DFT results

[vdW-DF-cx] TaMo3As4 (Cmc21, no. 36): calculated band-gap energy = 0.00 eV
[SevenNet-l3i5 (machine-learned potential)] ordered NiAs0.5Sb0.5 (P-6m2, no. 187), external pressure of 2 GPa: average volume per atom = 15.9 Å³ per atom
[rigid-ion Morse (force field)] Al2SnO5 (Cmcm, no. 63), under biaxial strain of -0.8% in the (001) plane: energy difference ΔE with respect to the unstrained lattice = 1.547 meV atom⁻¹, average in-plane normal stress (+ tensile, − compressive) = -2.891 GPa
[PET-OMat-S (machine-learned potential)] InAl2P3 (Cmc21): compression modulus = 74 GPa
[r2SCAN+D3(BJ)] GaBNAs (P-6m2, no. 187), external pressure of 2 GPa: volume change = -7.989 %
[WC] ZrSi3O8 (R3m, no. 160): average volume per atom = 20.2 Å³ per atom
[MACE-MPA-0 (machine-learned potential)] MgCd5O6 (P31m, no. 157): E_f = -1.41 eV per atom
[r2SCAN+rVV10] Sb2SSeI2 (Pmn21, no. 31), +2.4% uniaxial deformation along [010] (remark: doubtful): reciprocal of the direction-averaged inverse hole effective mass = 1.986 m₀
[DFT-PBE] cubic CsPbBr3: average volume per atom = 43.3 Å³ per atom [measured: volume = 40.45 Å³/atom (diffraction)]
[MACE-MPA-0 (machine-learned potential)] La2HfN2Se2 (P-6m2, no. 187) (remark: without LO-TO splitting): highest phonon wavenumber at q = 0 (without LO–TO splitting) = 402 cm⁻¹
[DFT-PBE] γ-CsPbI3: E_f = -1.17 eV per atom [measured: formation enthalpy = -538.9 kJ/mol (solution calorimetry in DMSO)]
[rev-vdW-DF2] HfRh3 (Pm-3m, no. 221), under biaxial strain of -2.4% in the (001) plane (remark: without LO-TO splitting): highest phonon wavenumber at q = 0 (without LO–TO splitting) = 220 cm⁻¹
[PW91] K2SnCl6 (Fm-3m, no. 225), -1.2% uniaxial deformation along [110]: energy difference ΔE with respect to the unstrained lattice = 0.312 meV atom⁻¹, uniaxial stress σ (positive in tension) = -0.197 GPa
[DFT-PBEsol] HfZr2TiO8 (I-4, no. 82): average volume per atom = 10.8 Å³ per atom
[r2SCAN+SOC] NiAs-type NiBi (P63/mmc): N(E) within ~0.2 eV of E_F = 0.664 states/eV per atom, average v_F = 5.328 10⁵ m/s
[DFT-PBEsol] Ti3Cu3Ga2B (Amm2, no. 38): mass per unit volume = 6.746 g/cc, nearest-neighbor distance averaged over all atoms = 2.379 angstrom, a = 2.967 angstrom, b = 11.96 angstrom, c-axis length = 6.721 angstrom, mean first-shell distance at the Cu site = 2.435 angstrom
[SevenNet-l3i5 (machine-learned potential)] dhcp Ag: VRH shear modulus G = 21.86 GPa, Young's modulus (Voigt–Reuss–Hill average) = 60.80 GPa, c11 = 124.5 GPa, c12 = 81.83 GPa, c13 = 72.83 GPa, c33 = 131.2 GPa [measured: Ag (fcc, Fm-3m): shear modulus = 29 GPa, Young's modulus = 76 GPa (annealed)]
[WC] NaCl-type HgS (remark: doubtful: it includes the strain energy of another functional's geometry): total energy with respect to the P63mc structure (form 1) = 106.8 meV atom⁻¹
[MACE-MPA-0 (machine-learned potential)] CuGaC2O6 (R-3, no. 148): c11 = 188.6 GPa, c12 = 81.95 GPa, c13 = 50.53 GPa, c33 = 111.3 GPa, c44 = -5.38 GPa
[DFT-PBEsol] 4H-ZnS (P63mc), -2.25% biaxial strain in the (0001) plane, other dimensions held: calculated band-gap energy = 2.25 eV [measured: unstrained ZnS (4H, P63mc): band gap = 3.85 eV]
[PET-OMAD-S (machine-learned potential)] BaPt2S3 (P41212, no. 92): average volume per atom = 23.4 Å³ per atom [measured: volume = 23.55 Å³/atom (diffraction)]
[DFT-PBE] ScTaCl8 (P2, no. 3): electron band mass = 2.75 m₀
[MACE-MPA-0 (machine-learned potential)] Ga5AlP5As (Cm, no. 8), under biaxial strain of +0.5% in the (001) plane: average volume per atom = 21.3 Å³ per atom
[DFT-r2SCAN] CdGeI6, atomically thin sheet, biaxial in-plane strain ε = +1.6%: IP = 6.51 eV
[vdW-DF-C09] Bi3Cu3Sn2 (Pmm2, no. 25) (remark: doubtful: it relaxed to a cell whose proportions differ from the given one's by over 8%): average volume per atom = 22.9 Å³ per atom
[PET-OMat-S (machine-learned potential)] NiCuAl3 (P3m1, no. 156): average volume per atom = 14.2 Å³ per atom
[PBE+D3(BJ)] Sb2Te3 (R-3m), +1.5% uniaxial strain along [11-20] (remark: without LO-TO splitting): highest phonon wavenumber at q = 0 (without LO–TO splitting) = 166 cm⁻¹ [measured: unstrained Sb2Te3 (rhombohedral, R-3m): highest zone-centre phonon = 165 cm⁻¹ (Raman spectroscopy)]
[DFT-r2SCAN] CuGe3Te4 (Cmmm): N(E) within ~0.2 eV of E_F = 0.393 states/eV per atom
[DFT-r2SCAN] ScPb2NbO6 (Pmm2, no. 25), (010) biaxial strain, ε_∥ = -4.5%, ε_⊥ = 0 (remark: doubtful): electron band mass = 1.05 m₀
[PET-MAD-S 1.6 (machine-learned potential)] NbPdCo2Si4 (Pm, no. 6), external pressure of 8 GPa: average volume per atom = 12.3 Å³ per atom
[DFT-PBEsol] Hf2ZrTiO8 (I-4), +2.4% biaxial strain in the (100) plane, other dimensions held: nearest-neighbor distance averaged over all atoms = 1.982 angstrom, minimum first-shell distance around Ti = 1.857 angstrom, maximum first-shell Ti–neighbour separation r_max = 1.859 angstrom
[DFT (LDA)] Sc2B3N5 (C2, no. 5), same cell size and shape as Al2B3N5: calculated lowest direct band-gap energy E_dir = 1.576 eV